PBE+U run on Ag₂MnCr₃O₈ (space group R3m) finished: atomic volume = 12 Å³ per atom
SevenNet-l3i5 (machine-learned potential) run on Mn₂HfTiO₆ (space group R3) finished: atomic volume = 12 Å³ per atom
optB88-vdW run on Ge₃C₅ (space group Cm), at p = 6 GPa finished: atomic volume = 12 Å³ per atom
DFT-PBE run on low quartz (SiO₂) finished: atomic volume = 13 Å³ per atom; vs expt.: volume 12.56 Å³/atom (diffraction)
DFT-PBE run on TaVN2 (space group P4/mmm), at 5 GPa finished: atomic volume = 10 Å³ per atom
LDA+U run on SnOS (space group P4/nmm) finished: atomic volume = 15 Å³ per atom
PET-OMat-S (machine-learned potential) run on In₂GaAlO₆ (space group P6̄m2), biaxial ε∥ = -0.75%, (0001) plane finished: atomic volume = 12 Å³ per atom
DFT-r2SCAN run on PdAu (space group R3̄m) finished: atomic volume = 16 Å³ per atom
DFT-PBE run on PbTiO₂S (space group P4/mmm) finished: atomic volume = 16 Å³ per atom
DFT-PBE run on HfZrTi₂O₈ (space group C2/m) finished: atomic volume = 12 Å³ per atom
DFT-r2SCAN run on Pb₂ZrTiO₆ (space group R3m) finished: atomic volume = 14 Å³ per atom
PET-OMAD-S (machine-learned potential) run on WSnO₄ (space group P4/mmm), biaxial ε∥ = -2.4%, (110) plane finished: atomic volume = 10 Å³ per atom; vs expt.: unstrained WSnO4 (Pnna): volume 13.65 Å³/atom (diffraction)